Computed values

PBE predicts that tetragonal Sr2RuTiO6 [P4/mmm] (biaxial ε∥ = +0.8%, (001) plane) (remark: doubtful) has a largest spin moment on one atom of 0.490 μB. PBE+U predicts that orthorhombic Ba2ScFeO5 [Imma] has a net moment of 0.0 μB per atom. PBE gives orthorhombic iron phosphate [Cmcm] (biaxial ε∥ = +1%, (001) plane) a lattice constant a of 5.360 Å, a lattice constant b of 8.000 Å, a lattice constant c of 6.403 Å, a density of 3.648 g/cm³, a mean distance to the nearest neighbour of 1.613 Å and a shortest distance from O to its first shell of neighbours of 1.537 Å. When FePO4 (Cmcm) is measured, a = 5.231, b = 7.774, c = 6.333 Å (neutron powder diffraction, on the paper's own axes). When FePO4 (ε, Cmcm) is measured, the density is 3.86 g/cm³ (average of three determinations, metastable high-pressure phase, crystal structure). PBE+D3(BJ) gives As2P5I3 [Cm] a shortest distance from P to its first shell of neighbours of 2.186 Å and a longest distance from P to its first shell of neighbours of 2.486 Å. PBEsol predicts that Ga3AlAs4 [Pmm2] (+1% biaxial strain in the (100) plane) has a lowest optical phonon at the zone centre (negative if imaginary) of 71.47 cm⁻¹. rev-vdW-DF2 gives BaSrTi2O6 [Amm2] (+1% uniaxial strain along [100]) a calculated band gap of 2.0 eV. When Ba0.5Sr0.5TiO3 (alloy, Pm-3m) is measured, the optical gap is 3.05 eV (film, spin-coated at 5500 rpm on Si(100), annealed 850 C, reflectance Tauc plot). PBE predicts that rhodium has a density of states within about 0.2 eV of the Fermi level of 1.383 states/eV per atom, a mean Fermi velocity of 5.807 10⁵ m/s, a shear modulus (Hill average) of 148.3 GPa, a Young's modulus (Hill average) of 372.1 GPa, an elastic constant C11 of 401.8 GPa and an elastic constant C12 of 178.2 GPa. As measured, it has a shear modulus of 154.2 GPa (single crystal, Voigt average of elastic constants measured at room temperature), a Young's modulus of 380 GPa (fcc, sample of hardness 135 HB), a C11 of 413 GPa (single crystal) and a C12 of 194 GPa (single crystal). r²SCAN gives a sheet of HfZrS2Se2 a calculated smallest direct gap of 0.973 eV. MACE-MPA-0 (machine-learned potential) predicts that Cu2ZnSnO4 [P-3m1] has an elastic constant C44 of 17.07 GPa. B3LYP gives Cd5HgS3Te3 [P3m1] a calculated smallest direct gap of 0.737 eV. LDA predicts that Ti2CO [R-3m] (+2% biaxial strain in the (11-20) plane) has a density of states within about 0.2 eV of the Fermi level of 0.423 states/eV per atom. PBE predicts that rhombohedral Co3FeSi4 [R3] has a density of states within about 0.2 eV of the Fermi level of 0.624 states/eV per atom, a spin polarisation near the Fermi level of -53.76 % and a largest spin moment on one atom of 0.460 μB.